DFT results

We ran HSEsol+SOC on D019 Ni3Sn (uniaxial [1-100] strain of -2.4%) and found that its calculated E_g is 0.00 eV. In experiments on unstrained Ni3Sn (P63/mmc), the band gap is 0 eV (a metal, no gap).
We ran PBEsol+D3(BJ) on Be2Cd3STe4 (space group Imm2) (at 8 GPa) and found that its calculated E_g is 1.09 eV.
We ran DFT (r2SCAN) on Li6PO5Br (space group F-43m) (on the lattice of Li6PO5Cl) and found that its calculated E_g is 6.31 eV.
We ran revTPSS on Hf2InN (space group R3m, #160) and found that its calculated E_g is 0.00 eV.
When copper selenophosphate (space group P-43m, #215) ((001) biaxial strain, ε_∥ = +1%, ε_⊥ = 0) is calculated with hybrid DFT (HSE06) (remark: doubtful), the calculated E_g is 0.32 eV. In the lab, unstrained Cu3PSe4 (Pmn21) shows a band gap of 1.35 eV (optical band gap).
We ran WC on K2Na2SiO4 (space group C2/m, #12) and found that its calculated E_g is 0.68 eV.
We ran DFT (PBEsol) on CdAgBi (space group P6_3mc, #186) and found that its calculated E_g is 0.00 eV.
We ran DFT (PBEsol) on SrMgPtGe2 (space group I-4m2) and found that its calculated E_g is 0.00 eV.
We ran DFT (PBEsol) on AgSeO4 (space group P-1, #2) and found that its calculated E_g is 0.00 eV.
We ran DSH on Sc2InAlN4 (space group Pm, #6) (+2% [010] uniaxial strain, lateral dimensions fixed) and found that its calculated E_g is 3.14 eV.
When K2YRuO6 (space group Fm-3m, #225) is calculated with r2SCAN+rVV10, the calculated E_g is 0.00 eV.
When CuAu-ordered GaAlN2 (space group P-4m2) (+3.38% shear strain between [100] and [001]) is calculated with DFT (r2SCAN), the calculated E_g is 3.29 eV.
We ran GW (G0W0@r2SCAN) on SiC (space group Imm2) (-1.6% biaxial strain in the (100) plane) and found that its calculated E_g is 1.39 eV. In the lab, unstrained SiC (2H, P63mc) shows a band gap of 3.33 eV (indirect, exciton gap).
We ran GW (G0W0@PBEsol) on In2Al5Sb4As3 (space group R3m, #160) (at 3 GPa) and found that its calculated E_g is 1.27 eV.
When CuAgAl2S2Se2 (space group P1) is calculated with hybrid DFT (HSE06), the calculated E_g is 2.60 eV.
We ran hybrid DFT (HSE06) on cubic barium tin oxide (space group Pm-3m, #221) and found that its calculated E_g is 2.61 eV. As measured, it has a band gap of 3.1 eV (perovskite).